Calculated properties

| Compound | Space group | System | Method | Remark | Result | experiment |
|---|---|---|---|---|---|---|
| ordered Zr1.5Ti1.5Sn | P-6m2 | 1 + 1 superlattice | SCAN | - | density of states within about 0.4 eV of the Fermi level 1.054 states/eV per atom | - |
| HfPdSi | Pnma | - | r2SCAN | - | volume 16.0 Å³/atom | volume = 16.05 Å³/atom (diffraction) |
| CuPZr4 | P4/mcc | - | optB86b-vdW | doubtful: it includes the strain energy of another functional's geometry | formation energy -0.60 eV/atom | - |
| Fe2IrRhTi4 | P4/mmm | 1 + 1 superlattice | WC | - | formation energy -0.62 eV/atom | - |
| InNb4Ti | Amm2 | - | PET-OMat-S (machine-learned potential) | - | formation energy 0.04 eV/atom | - |
| GaLa6Mg4Sn | Cmmm | 1 + 1 superlattice | PBEsol | - | mean distance from Ga to its 12 nearest neighbours 3.479 Å | - |
| KAlO2 | P63/mmc | - | r2SCAN | - | lattice constant a 2.933 Å; lattice constant c 11.96 Å; density 3.655 g/cm³; mean distance to the nearest neighbour 2.125 Å; mean distance from K to its 12 nearest neighbours 2.780 Å | - |
| CrMg2MoN4 | P-6m2 | 1 + 1 superlattice | SCAN | - | calculated band gap 0.00 eV | - |
| Ti3Zn | Pm-3m | - | PBEsol | - | formation energy -0.13 eV/atom | - |
| ZrSeHI | - | sheet, two layers, turned 180°, Se over H | vdW-DF-cx | doubtful | ionization energy 2.90 eV | - |
| HfNbSi | Ima2 | - | PBEsol | - | volume 17.0 Å³/atom | - |
| hcp Sn | - | - | vdW-DF3-opt1 | - | density of states within about 0.4 eV of the Fermi level 0.546 states/eV per atom | - |